Calculated properties

3C-SiC (F-43m) was studied in non-SCC DFTB (tight binding), where its ΔE relative to R3m equals -7.18 meV per atom. rock-salt LiCl (Fm-3m) (+1.5% biaxial strain in the (110) plane) was studied in PBEsol, where its electron band mass equals 0.46 m0. Within PBE, a two-dimensional (2D) nanosheet of WSeTe (biaxial strain ε_∥ = +2.4%) is found to have an electron affinity (EA) of 3.81 eV. In the lab, WN (P-6m2) shows a volume of 10.23 Å³/atom (diffraction). Within MACE-MPA-0 (machine-learned potential), WN (P6₃/mmc) is found to have an average volume per atom of 9.9 Å³/atom. Within PBE, Mg₄S₃Te (Cm) (at 4 gigapascals) is found to have an a of 14.78 angstrom, a unit-cell parameter b of 4.118 angstrom, a length of lattice vector c of 7.026 angstrom, a density of 2.806 g/cm^3 and an average nearest-neighbor distance ⟨d_NN⟩ of 2.454 angstrom. Within optB88-vdW, NbMo₂WSe₈ (Pmm2) (-0.75% (010) biaxial strain) is found to have a calculated band gap of 0.00 eV. NiCu3Al4 (Pmmm) (+2.4% uniaxial strain along [100]) was studied in PBEsol, where its average volume per atom equals 12.6 Å³/atom. Mg₂Sn₂STe₃ (Pmmm) (+1.5% (001) biaxial strain) was studied in PBEsol, where its average volume per atom equals 27.3 Å³/atom.